Simulation summary

Formula & Space group & System & experiment & Theory & Volume per atom [Å³ per atom] \\
\hline
In2AlGaO6 & R3 & - & - & DFT-PBEsol & 10.6 \\
TiGeO$_4$ & Cmmm & - & - & LAK & 10.1 \\
Ta$_3$ZrSi$_4$ & Pm & - & - & DFT (LDA) & 15.2 \\
Ba$_2$STe & R$\bar{3}$m & +1.5% isotropic strain within the (0001) plane & - & PBEsol+D3 & 36.4 \\
ZrCoLa$_2$O$_6$ & P4/mmm & - & - & MACE-MPA-0 (machine-learned potential) & 13.5 \\
FeNi & R$\bar{3}$m & uniaxially strained by -0.5% along [0001] & unstrained FeNi (P4/mmm): volume 11.49 Å³/atom (diffraction) & MACE-MPA-0 (machine-learned potential) & 11.4 \\
ditantalum pentoxide & Cmmm & - & Ta2O5 (Pmmm): volume 12.73 Å³/atom (diffraction) & MACE-MPA-0 (machine-learned potential) & 14.2 \\
GeSc$_2$Te$_4$ & Cmme & - & - & DFT-PBEsol & 28.0 \\
HfWO5 & I4mm & - & - & MACE-MPA-0 (machine-learned potential) & 20.0 \\
SnZnO$_2$ & P4mm & - & - & rev-vdW-DF2 & 17.3 \\
KAg3Se2 & C2/m & +2.4% biaxial strain in the (010) plane & unstrained KAg3Se2 (C2/m): volume 23.98 Å³/atom (diffraction) & PET-MAD-S 1.6 (machine-learned potential) & 25.0 \\
Cd$_2$Rb$_5$As$_3$ & I4/mmm & - & - & DFT (LDA) & 30.6 \\
ScSi$_2$NbO$_8$ & I$\bar{4}$m2 & +2.4% isotropic strain within the (001) plane & - & MACE-MPA-0 (machine-learned potential) & 11.2 \\
Al$_2$GaInP$_4$ & P3m1 & -1.5% isotropic strain within the (0001) plane & - & PET-OMat-S (machine-learned potential) & 21.7 \\
WTaAs$_2$ & Pmm2 & -1.2% isotropic strain within the (100) plane & - & DFT-PBEsol & 16.2 \\
SiGe & P3m1 & -3% isotropic strain within the (11$\bar{2}$0) plane & - & GFN1-xTB (tight binding) & 22.3 \\